First-principles data

GGA-PBE predicts that tetragonal Fe3Ag2Co3Ga2 (P4mm) has a V/N of 13.5 Å^3/atom.
r²SCAN predicts that cubic beryllium sulfate (F-43m) (remark: without LO-TO splitting) has a highest optical phonon frequency at Γ of 1207 1/cm.
GGA-PBE predicts that GaAlAsSb (P3m1) (on the lattice of GaAlPSb) has an average nearest-neighbor distance ⟨dNN⟩ of 2.494 Å and an average As-site bond length (4 nearest neighbors) of 2.480 Å.
GGA-PBE gives an atomically thin sheet of InSbTe3 (remark: doubtful) an E_vac − E_VBM of 4.96 eV.
GGA-PBEsol gives trigonal KBa2Ta3O9 (P-3m1) a mean density of states in a window of roughly ±0.4 eV centred on EF of 0.188 states/eV per atom.
PBE+U predicts that BaFe2O4 (Cm) has a lattice parameter along the a axis of 19.31 Å, a lattice constant b of 8.543 Å, a unit-cell edge length c of 5.475 Å and an angle β between the conventional lattice vectors a and c of 90.00 deg.
PBE+D3(BJ) gives monoclinic Bi4Se3Te3 (Pm) a calculated Eg of 0.66 eV.
GGA-PBE predicts that rhombohedral SiGe (R-3m) (-1% (0001) biaxial strain) has a strain energy of 2.593 meV atom⁻¹ and an avg. in-plane stress (+ = tension) of -1.900 GPa.
GGA-PBE gives orthorhombic W5Ge3Si7 (Fmm2) (+2% [100] uniaxial strain, lateral dimensions fixed) a mean density of states in a window of roughly ±0.4 eV centred on EF of 0.179 states/eV per atom, a strain energy of 7.228 meV atom⁻¹ and a uniaxial stress (tension positive) of 8.086 GPa.
PET-MAD-S 1.6 (machine-learned potential) gives LaSc2S4Cl (P4/mmm) (remark: without LO-TO splitting) a highest optical phonon frequency at Γ of 334 1/cm.
r²SCAN predicts that an atomically thin sheet of TiSnSSe3 has a WF of 5.96 eV.
r²SCAN gives R8 germanium (R-3) a V/N of 20.9 Å^3/atom. As measured, Ge (Fd-3m) has a volume of 22.63 Å³/atom (298 K, diffraction).
PET-OMat-S (machine-learned potential) predicts that Rb2Na2PCl (R-3m) (remark: without LO-TO splitting) has a highest optical phonon frequency at Γ of 276 1/cm.
PBE0@PBE predicts that trigonal Mg2SSe (P3m1) (+2% [0001] uniaxial strain, lateral dimensions fixed) has a calculated minimum vertical band gap of 4.362 eV.
HSE06@PBE gives calcium carbide-II (C2/c) a calculated minimum vertical band gap of 4.056 eV.
AM05 gives cubic CsRbPtI6 (F-43m) (-0.8% (111) biaxial strain) (remark: doubtful) a hole effective mass mh* harmonically averaged over directions of 0.861 m_0.